DFT results

Within r²SCAN, Ti3SnO8 in P-43m (on the lattice of Zr3SnO8) (remark: without LO-TO splitting) is found to have a highest Γ-point phonon frequency of 672 cm-1.
Within revTPSS, Hf₂SnPbO₈ in #5 (remark: doubtful: it includes the strain energy of another functional's geometry) is found to have an energy relative to the composition-weighted average of HfSnO₄ and HfPbO₄ in their C2/c forms of 7.141 meV/atom.
Within r²SCAN, CdZnS2 in R3m (-1.6% uniaxial strain along [0001]) is found to have a theoretical direct band gap of 1.875 eV.
discandium trisulfide (Sc₂S₃) in #148 (under an applied pressure of 2 GPa) was studied in SCAN+rVV10, where its theoretical E_g equals 1.72 eV. Measurements on Sc2S3 (Fddd) at ambient pressure find a band gap of 2.53 eV (powder, diffuse reflection spectroscopy).
Within G0W0+BSE, calcium hexafluoroplumbate(IV) (CaPbF₆) in #225 is found to have a lowest direct exciton binding energy of 3.127 eV, a lowest optically allowed excitonic transition energy of 5.005 eV and a real part of the complex refractive index at 589 nm with excitonic effects of 1.445.
LaNi₃ZnAl in #10 was studied in r²SCAN, where its theoretical E_g equals 0.00 eV.
ZnTa₂Se₆ in #136 was studied in SevenNet-0 (machine-learned potential) (remark: without LO-TO splitting), where its highest Γ-point phonon frequency equals 255 cm-1.
Within GGA-PBEsol, Rb₂Li₂OBr₂ in #139 is found to have a minimum optical phonon frequency ω_min at the Γ point (imaginary modes negative) of -173.3 cm-1, a mean high-frequency relative permittivity of 3.265, a direction-averaged n(0) of 1.807 and a birefringence n_∥ − n_⊥ relative to the optic axis of 0.071.